RhSrGe3 (space group I4mm)
functional: DFT (r2SCAN)
near-Fermi-level density of states (DOS, window half-width ≈ 0.2 eV): 0.341 states/eV per atom
orientationally averaged unscreened plasma frequency: 4.189 eV
free-carrier plasma energy in the ab plane: 3.933 eV
bare c-axis plasma frequency ωp,c: 4.661 eV
orientation-averaged ρλ product: 18.87 10⁻¹⁶ Ω m²
in-plane ρλ product: 21.94 10⁻¹⁶ Ω m²

AgCdZr4 (space group P4/mmm)
functional: MACE-MPA-0 (machine-learned potential)
bulk modulus: 85 GPa

WNbTa4 (space group C2/m), +1.6% equibiaxial strain in (010), other strain components zero
functional: DFT (r2SCAN)
remark: without LO-TO splitting
top zone-centre optical mode: 198 cm-1

BiBaO2I (space group I4mm), under +6.75% shear between [100] and [001]
functional: hybrid DFT (HSE06)
calculated E_gap: 2.95 eV

Pb2Cd2PSb3 (space group C2)
functional: DFT (r2SCAN)
near-Fermi-level density of states (DOS, window half-width ≈ 0.4 eV): 0.130 states/eV per atom
maximum zone-centre vibrational frequency of the computational cell: 276.4 cm-1

Hf3TiSe5Te3 (space group P3m1)
functional: HISS+SOC
calculated E_gap: 0.00 eV

InTa3 (space group P4/mmm)
functional: rev-vdW-DF2
remark: without LO-TO splitting
top zone-centre optical mode: 180 cm-1

CoAsO4 (space group C2/m), +1.2% biaxial strain in the (100) plane
functional: HSE06+D3(BJ)
lowest zone-center optical phonon frequency (negative if imaginary): 250.6 cm-1

CaBaF4 (space group Cmcm)
functional: MS-B86bl
remark: doubtful
direction-averaged hole mass mh (harmonic mean): 4.607 mₑ

HgCaAsCl (space group R-3m)
functional: DFT-LDA
remark: without LO-TO splitting
top zone-centre optical mode: 238 cm-1

VS2 (space group P63mc)
functional: DFT-LDA
near-Fermi-level density of states (DOS, window half-width ≈ 0.2 eV): 0.805 states/eV per atom
max. atomic spin moment ms: 0.030 μB

alpha-cristobalite GeO2 (space group P41212)
functional: DFT (r2SCAN)
remark: without LO-TO splitting
top zone-centre optical mode: 948 cm-1
experimental value: GeO2 (rutile-type, P42/mnm): highest zone-centre phonon = 873 cm⁻¹ (300 K, micro-Raman spectroscopy)

Pb2SnSiAs4 (space group I-4)
functional: BEEF-vdW
ΔHf: 0.06 eV/atom

Fe6ZnGe (space group P4/mmm)
functional: vdW-DF-cx+SOC
near-Fermi-level density of states (DOS, window half-width ≈ 0.2 eV): 0.545 states/eV per atom
max. atomic spin moment ms: 2.436 μB
magnitude of the largest atomic orbital magnetic moment: 0.062 μB

AlScN2 (space group R3m), +3% equibiaxial strain in (0001), other strain components zero
functional: DFT (PBEsol)
strain energy: 24.76 meV atom⁻¹
mean biaxial stress (tension positive): 10.24 GPa

Ga2Al3As3Sb2 (space group Imm2), +3% biaxial strain in the (001) plane, other dimensions held
functional: DFT (PBEsol)
remark: without LO-TO splitting
top zone-centre optical mode: 337 cm-1

Ca3AlN3 (space group P4/mmm), +1% uniaxial strain along [001]
functional: hybrid DFT (HSE06)
near-Fermi-level density of states (DOS, window half-width ≈ 0.2 eV): 0.132 states/eV per atom
strain energy: 0.629 meV atom⁻¹
uniaxial stress σ (positive in tension): 1.222 GPa

AlIn3Sb2As2 (space group R3m)
functional: MN12-SX
calculated E_gap: 0.00 eV

Sn6STe5 (space group P-3m1)
functional: DFT-LDA
C44: 53.57 GPa
Poisson's ratio νH in the Hill approximation: 0.230
longitudinal sound velocity vl (polycrystalline): 3.825 km/s
polycrystalline transverse sound velocity: 2.264 km/s
ΘD (elastic): 242.7 K

Ge2Sn4SiC (space group Amm2)
functional: r²SCAN+SOC
remark: doubtful: the cell and its end members may not have kept one structure
excess enthalpy over a mechanical mixture of Amm2 Ge2Si5C and Amm2 Ge2Sn5C: 8.286 meV atom⁻¹

Cd2Cu2Ba2S5 (space group C2/m), -1% uniaxial deformation along [001]
functional: DFT (PBEsol)
mean atomic volume: 22.0 Å3/atom

PtPO2F6 (space group Cmmm)
functional: r²SCAN+rVV10
mean atomic volume: 12.4 Å3/atom

CuFr5O2Po (space group P4/mmm)
functional: DFT (PBEsol)
remark: without LO-TO splitting
top zone-centre optical mode: 599 cm-1

RbKCd2As2 (space group P4mm)
functional: mTASK
remark: doubtful
average electron effective mass: 0.24 mₑ

Sr2FeAuP2 (space group P-6m2)
functional: MGGAC
remark: not the ground state
near-Fermi-level density of states (DOS, window half-width ≈ 0.2 eV): 0.617 states/eV per atom
spin polarisation near the Fermi level: -60.14 %
max. atomic spin moment ms: 2.966 μB

YScInN3 (space group I4mm)
functional: DFT-LDA
direction-averaged hole mass mh (harmonic mean): 0.376 mₑ

ZrScN2 (space group P4/mmm), -0.5% uniaxial deformation along [110]
functional: DFT (r2SCAN)
remark: without LO-TO splitting
top zone-centre optical mode: 514 cm-1

Hg2Cd3SeTe4 (space group I-4m2)
functional: DFT-LDA
lowest zone-center optical phonon frequency (negative if imaginary): 16.23 cm-1

Cd2RbCsP2 (space group P4mm), (001) in-plane biaxial strain of -1.6%
functional: rev-vdW-DF2
mean atomic volume: 28.6 Å3/atom

Zn4CdTe5 (space group R3m)
functional: DFT (PBEsol)
remark: doubtful
mean clamped-ion dielectric constant: 8.980
orientationally averaged refractive index in the long-wavelength limit: 2.997

Zn2Cd2MgO5 (space group Imm2)
functional: DFT (PBEsol)
mean atomic volume: 13.4 Å3/atom

NiRh2MgC (space group P4/mmm), (110) in-plane biaxial strain of -2.4%
functional: WC
near-Fermi-level density of states (DOS, window half-width ≈ 0.2 eV): 0.269 states/eV per atom
strain energy: 16.37 meV atom⁻¹
mean biaxial stress (tension positive): -8.976 GPa